Ru7Co (Amm2) (-0.5% uniaxial strain along [001]) was studied in LDA, where its density of states within about 0.2 eV of the Fermi level equals 0.941 states/eV per atom.
MnP-type PtGe (No. 62) was studied in LDA, where its density of states within about 0.2 eV of the Fermi level equals 0.245 states/eV per atom.
Within PBEsol, MoTiTe4 (P4/mmm) is found to have a density of states within about 0.2 eV of the Fermi level of 1.143 states/eV per atom, a spin polarisation near the Fermi level of 2.23 % and a largest spin moment on one atom of 1.235 μB.
Within PBEsol, Ge1 Ni1 (No. 221) is found to have a density of states within about 0.2 eV of the Fermi level of 0.486 states/eV per atom and a mean Fermi velocity of 6.634 10⁵ m/s.
Ti2V2Si3Pd (Pm) was studied in r2SCAN, where its density of states within about 0.2 eV of the Fermi level equals 0.688 states/eV per atom.
ordered W0.6Mo0.4 (No. 69) (-1.2% biaxial strain parallel to (100)) was studied in PBE, where its density of states within about 0.2 eV of the Fermi level equals 0.506 states/eV per atom, its energy relative to the unstrained cell equals 8.605 meV/atom and its mean in-plane stress, positive in tension equals -7.014 GPa.
ordered Si0.5Ge0.25Sn0.25 (No. 160) ([11-20]–[0001] shear strain: +4.5%) was studied in PBE, where its density of states within about 0.2 eV of the Fermi level equals 0.071 states/eV per atom, its energy relative to the unstrained cell equals 5.865 meV/atom and its shear stress equals 1.662 GPa.
Fe2CoPd2Ni3 (C2/m) was studied in PBEsol, where its density of states within about 0.2 eV of the Fermi level equals 0.740 states/eV per atom, its spin polarisation near the Fermi level equals -62.51 % and its largest spin moment on one atom equals 2.942 μB.
Measurements on ZrC (Fm-3m) find a shear modulus of 172 GPa (single crystal, 298 K, carbon-deficient, C/Zr 0.94-0.89), a Young's modulus of 400 GPa (298 K), a C11 of 470 GPa (roughly, at room temperature, from phonon dispersion curves) and a C12 of 98.7 GPa (rock salt, single crystal). cubic ZrC was studied in PBEsol, where its density of states within about 0.2 eV of the Fermi level equals 0.153 states/eV per atom, its mean Fermi velocity equals 5.631 10⁵ m/s, its shear modulus (Hill average) equals 171.6 GPa, its Young's modulus (Hill average) equals 414.6 GPa, its elastic constant C11 equals 499.5 GPa and its elastic constant C12 equals 105.2 GPa.
SnSeTe (P3m1) (+2% biaxial strain in the (0001) plane) was studied in LDA, where its density of states within about 0.2 eV of the Fermi level equals 0.527 states/eV per atom and its mean Fermi velocity equals 7.781 10⁵ m/s.
Within WC, C2 Nb1 Si1 (No. 156) is found to have a density of states within about 0.2 eV of the Fermi level of 0.383 states/eV per atom.
Hf1 Pt1 Se3 Te1 (No. 156) (+2% biaxial strain parallel to (0001)) was studied in PBE+D3(BJ), where its density of states within about 0.2 eV of the Fermi level equals 0.204 states/eV per atom, its energy relative to the unstrained cell equals 7.991 meV/atom and its mean in-plane stress, positive in tension equals 2.682 GPa.
B6 La1 (No. 221) (in the YB6 lattice) was studied in revTPSS, where its density of states within about 0.2 eV of the Fermi level equals 0.118 states/eV per atom.
Within PBE, La2PtAlSn2 (Imm2) (+2.4% biaxial strain in the (001) plane) is found to have a density of states within about 0.2 eV of the Fermi level of 0.713 states/eV per atom, an energy relative to the unstrained cell of 9.743 meV/atom and a mean in-plane stress, positive in tension of 2.354 GPa.
Within LDA, Re1 S1 Te1 (No. 160) is found to have a density of states within about 0.2 eV of the Fermi level of 0.801 states/eV per atom, a mean Fermi velocity of 2.969 10⁵ m/s, a shear modulus (Hill average) of 25.18 GPa, a Young's modulus (Hill average) of 66.77 GPa, an elastic constant C11 of 146.1 GPa and an elastic constant C12 of 34.19 GPa.
La2CoSiO6 (P4/mmm) was studied in PBEsol, where its density of states within about 0.2 eV of the Fermi level equals 0.240 states/eV per atom and its spin polarisation near the Fermi level equals -71.81 %.
Within PBEsol, B2 GdAg (No. 221) (remark: doubtful) is found to have a density of states within about 0.2 eV of the Fermi level of 0.999 states/eV per atom and a spin polarisation near the Fermi level of -7.25 %.
Within LDA (VWN), simple cubic Bi (No. 221) is found to have a density of states within about 0.2 eV of the Fermi level of 0.551 states/eV per atom and a mean Fermi velocity of 16.92 10⁵ m/s.
Within MS2, ordered Sn0.5Ge0.5Te2 (No. 164) (remark: doubtful) is found to have a density of states within about 0.2 eV of the Fermi level of 0.678 states/eV per atom.
Within LDA, BaGe (P63/mmc) (started as NiAs type) is found to have a density of states within about 0.2 eV of the Fermi level of 0.969 states/eV per atom, a mean Fermi velocity of 4.295 10⁵ m/s and an energy relative to the Cmcm structure of 588.5 meV/atom.
C1 Ge1 Sn1 Ti1 (No. 25) (-0.5% biaxial strain parallel to (001)) was studied in LDA, where its density of states within about 0.2 eV of the Fermi level equals 0.591 states/eV per atom.
WN (P63mc) was studied in PBEsol, where its density of states within about 0.2 eV of the Fermi level equals 0.668 states/eV per atom and its mean Fermi velocity equals 3.991 10⁵ m/s.
Within LDA (VWN), Co1 Ru1 Si2 (No. 123) is found to have a density of states within about 0.2 eV of the Fermi level of 0.425 states/eV per atom and a mean Fermi velocity of 4.221 10⁵ m/s.
Within PBEsol, CoNiGeSi (P21/m) is found to have a density of states within about 0.2 eV of the Fermi level of 0.359 states/eV per atom.